DFT results

NaNiVO4 in Cmcm by PBEsol (remark: doubtful) → net moment 0.3 μB per atom
zinc silicon nitride (ZnSiN2) in R3m by r2SCAN+rVV10 → volume 10 Å³ per atom
SnSi2O6 in C2/c by r²SCAN → lattice constant a 9.709 Å, lattice constant b 8.931 Å, lattice constant c 5.359 Å, density 4.110 g/cm³, mean distance to the nearest neighbour 1.659 Å, β of the conventional cell 109.6 °
layered alpha-lithium aluminate by PBEsol → lowest optical phonon at the zone centre (negative if imaginary) 255.8 cm⁻¹, mean electronic relative permittivity 3.113
Li2Pt7Pd7 in C2, +1% biaxial strain in the (001) plane by PBEsol → lattice constant a 9.552 Å, lattice constant b 5.500 Å, lattice constant c 9.384 Å, density 15.20 g/cm³, mean distance to the nearest neighbour 2.699 Å, shortest distance from Pd to its first shell of neighbours 2.682 Å
bromine trifluoride (BrF3) in Cmc21 by PET-OMat-S+D3(BJ) (machine-learned potential) (remark: doubtful: it relaxed to a cell whose proportions differ from the given one's by over 8%) → volume 17 Å³ per atom [experiment: volume 16.07 Å³/atom (diffraction)]
Cr2WHfN4 in P3m1, -1% biaxial strain in the (0001) plane by PBE (remark: doubtful) → density of states within about 0.4 eV of the Fermi level 0.520 states/eV per atom
PbCdSTe in P4/mmm by rSCAN → density of states within about 0.2 eV of the Fermi level 0.110 states/eV per atom
CuInBr4 in P2/m by PBE+D3(BJ) → mean electron mass 0.43 electron masses
Mg3CdZn2S6 in P3m1 by PBEsol → energy of formation -1.1 eV per atom
Hg2GeSe4 in Fmm2 by PBE0@PBE → theoretical band gap 1.9 eV [experiment: Hg2GeSe4 (low-temperature tetragonal, I-4): band gap 1.17 eV]
InAl2BP4 in P3m1 by r²SCAN → volume 20 Å³ per atom
VW3MoC4N in Cm, +2.25% uniaxial strain along [100], other dimensions held by r²SCAN → mean distance to the nearest neighbour 2.172 Å, shortest distance from Mo to its first shell of neighbours 2.178 Å, longest distance from Mo to its first shell of neighbours 2.233 Å
ZnNiB in Pmn21 by LDA (VWN) → theoretical band gap 0.0 eV
Ti2VMoN2 in Imm2, +1% uniaxial strain along [010] by PET-OMat-S (machine-learned potential) → volume 12 Å³ per atom
InGaAl2N4 in Pm, +1.2% biaxial strain in the (010) plane by PBEsol → mean electron mass 0.19 electron masses
Ta2I2F11 in C2 by LDA → theoretical band gap 0.0 eV
chromium(II,III) fluoride (Cr2F5) in C2/c by LDA → largest spin moment on one atom 3.872 μB [experiment: ordered moment 3.59 μB (for Cr, the larger of two sites', assigned to Cr²⁺, at 2 K, by neutron diffraction, on a powder)]
Fe4B3C3O15 in R3 by PBE+U → energy of formation -2.0 eV per atom
InGaS3 in P63/mmc by PBEsol → volume 21 Å³ per atom
fluorite-type CoSi2 in Fm-3m, +1.5% shear strain between [001] and [110] by PBE → mean distance to the nearest neighbour 2.314 Å, shortest distance from Co to its first shell of neighbours 2.314 Å, longest distance from Co to its first shell of neighbours 2.327 Å
InB2As3 in P-3m1 by LDA → density of states within about 0.4 eV of the Fermi level 0.353 states/eV per atom
CdHg2Zn2S5 in Imm2 by r²SCAN → lattice constant a 4.002 Å, lattice constant b 20.35 Å, lattice constant c 5.673 Å, density 5.783 g/cm³, mean distance to the nearest neighbour 2.415 Å, shortest distance from Hg to its first shell of neighbours 2.551 Å
wurtzite AlAs in P63mc, +1.5% biaxial strain in the (0001) plane by LDA → volume 23 Å³ per atom [experiment: unstrained AlAs (F-43m): volume 22.67 Å³/atom (diffraction)]
tungsten trisulfide (WS3) in Pm-3m by r²SCAN → volume 25 Å³ per atom
GeSi5C6 in P3m1 by HSE06 → theoretical band gap 2.6 eV
strontium zirconate (SrZrO3) in Pm-3m, on the lattice of SrTiO3 by r2SCAN0 → theoretical band gap 6.4 eV
Ag2InVO5 in P4mm by PW91 → volume 14 Å³ per atom
titanium diselenide (TiSe2), freestanding sheet, +1.5% biaxial strain in its plane by r²SCAN (remark: without LO-TO splitting) → top optical phonon 301 cm⁻¹
GaB5P6 in P31m by HSE06@PBE → theoretical smallest direct gap 1.838 eV
In2Ga2P3As in R3m, -3% biaxial strain in the (0001) plane by GFN1-xTB (tight binding) → energy relative to the unstrained cell 18.09 meV/atom, mean in-plane stress, positive in tension -4.154 GPa
Ag3Cu3Sn2 in Pm, +2.4% biaxial strain in the (001) plane by PBEsol → density of states within about 0.2 eV of the Fermi level 0.258 states/eV per atom, energy relative to the unstrained cell 3.092 meV/atom, mean in-plane stress, positive in tension 1.422 GPa